crystal	symmetry	case	theory	remark	result	lab value
beta-PbO2	P42/mnm	-3% uniaxial strain along [001], other dimensions held	PW91	without LO-TO splitting	highest Γ-point phonon frequency 602 cm^-1	unstrained PbO2 (P42/mnm): highest zone-centre phonon = 653 cm⁻¹ (Raman)
TiSiC<sub>2</sub>	P3m1, trigonal	-1% biaxial strain in the (0001) plane	DFT-r2SCAN	-	ΔE vs. the undeformed cell 3.046 meV/atom; average in-plane normal stress (+ tensile, − compressive) -4.248 GPa	-
PbGeSi<sub>10</sub>	Cm, monoclinic	-	DFT-HSE06	-	computed lowest direct band-gap energy E<sub>dir</sub> 0.588 eV	-
bütschliite K<sub>2</sub>CaC<sub>2</sub>O<sub>6</sub>	-	-3% biaxial strain in the (0001) plane	DFT-r2SCAN	-	lattice parameter along the a axis 5.234 Å; lattice constant c 18.66 Å; ρ 2.682 g cm⁻³; mean NN distance 1.652 Å; shortest K–neighbor distance in the first coordination shell 2.777 Å; maximum distance from K to its first-shell neighbors 2.871 Å	unstrained K2CaC2O6 (buetschliite, R-3m): density = 2.61 g/cm³; unstrained K2CaC2O6 (R-3m): a = 5.387, c = 18.16 Å (diffraction)
GeSiO4	Cmmm	on the lattice of SnSiO4	DFT-HSE06	-	computed lowest direct band-gap energy E<sub>dir</sub> 2.600 eV	-
B2 MnNi	-	+2.4% biaxial strain in the (110) plane, other dimensions held	DFT-PBEsol	not the ground state	computed bandgap 0.00 eV	unstrained MnNi (L1_0, P4/mmm): band gap = 0 eV (a metal, no gap)
rock-salt NaF	Fm-3m, cubic	+2% uniaxial strain along [110], other dimensions held	vdW-DF-cx	without LO-TO splitting	highest Γ-point phonon frequency 245 cm^-1	unstrained NaF (Fm-3m): highest zone-centre phonon = 250.5 cm⁻¹
Ge3N4	P31c	-2.25% uniaxial strain along [1-100]	DFT-PBEsol	-	mean lateral strain ε<sub>lat</sub> 0.620 %	-
Ga<sub>4</sub>PAs<sub>3</sub>	Pm, monoclinic	-	TPSS	-	enthalpy of formation -0.34 eV per atom	-
MgZnO<sub>2</sub> (magnesium zinc oxide)	Pm, monoclinic	-	DFT-PBE	-	harmonic mean of the directional hole effective masses 0.930 m_e	-
Mg<sub>3</sub>Cd<sub>4</sub>HgSe<sub>8</sub> (magnesium cadmium mercury selenide)	Pm, monoclinic	+1% biaxial strain in the (010) plane	DFT (LDA)	-	computed bandgap 0.66 eV	-
Sb	Pm-3m, cubic	-	revPBE	doubtful	DOS within ~0.2 eV of E<sub>F</sub> 0.523 states/eV per atom	-
In4PAs2Sb	P3m1	P3m1 order with 30% unlike pairs	PET-MAD-S 1.6+D3(BJ) (machine-learned potential)	-	V/N 28.8 Å³/atom	-
K<sub>2</sub>TaNbO<sub>6</sub> (potassium tantalum niobium oxide)	P4/mmm, tetragonal	at 4 GPa	DFT-PBEsol	-	lattice parameter along the a axis 3.962 Å; lattice constant c 7.925 Å; ρ 5.979 g cm⁻³; mean NN distance 2.143 Å	-
NaSnP (sodium tin phosphide)	P6<sub>3</sub>mc, hexagonal	-	DFT-r2SCAN	-	K<sub>0</sub> 34 GPa	-
Cr<sub>2</sub>FeRuN (chromium iron ruthenium nitride)	P4/mmm, tetragonal	-	PW91	-	DOS within ~0.2 eV of E<sub>F</sub> 1.183 states/eV per atom	-